DFT results

CaY2Cu2Au (#107) was studied in DFT (PBEsol), where its formation energy per atom equals -0.38 eV atom⁻¹.
bcc Mo (uniaxially strained by -1.5% along [001]) was studied in DFT (PBEsol), where its ρ_0λ within the basal plane equals 5.872 10⁻¹⁶ Ω m², its product of resistivity and electron mean free path along the c direction equals 5.709 10⁻¹⁶ Ω m², its energy difference ΔE with respect to the unstrained lattice equals 4.950 meV per atom and its uniaxial stress (tension positive) equals -6.670 GPa.
Within HSE06 hybrid DFT, CaBi (#194) (+0.8% (0001) biaxial strain) is found to have a V/N of 35.3 Å³/atom.
CsKPdC2 (#156) (in the RbKPdC2 lattice) was studied in DFT (PBEsol), where its min. optical phonon freq. at Γ (imag. as negative) equals 39.54 cm^-1.
As measured, Cd0.75Hg0.25Te (alloy, F-43m) has an optical gap of 1.15 eV (film, electrodeposited as x = 0.72, annealed at 300 C with Hg loss, optical absorption). ordered Cd0.75Hg0.25Te (#160) (uniaxial [1-100] strain of +2.25%, laterally clamped) was studied in PBEsol+D3(BJ), where its theoretical minimum direct band gap equals 0.301 eV.
NiAg4 (#87) was studied in DFT (PBEsol), where its density of states within about 0.4 eV of the Fermi energy equals 0.602 states/eV per atom, its Hill-averaged shear modulus G_H equals 37.43 GPa, its modulus of elasticity (Hill average) equals 102.8 GPa, its single-crystal elastic constant C11 equals 175.3 GPa, its single-crystal elastic constant C12 equals 103.9 GPa and its single-crystal elastic constant C13 equals 125.0 GPa.
Within PET-MAD-S 1.6 (machine-learned potential), Ga6PSb5 (#156) is found to have a bulk modulus B of 52 GPa.
Experimentally, unstrained BN (F-43m) has a volume of 5.91 Å³/atom (diffraction). rhombohedral BN (uniaxially strained by -1% along [11-20]) was studied in DFT-LDA, where its V/N equals 8.4 Å³/atom.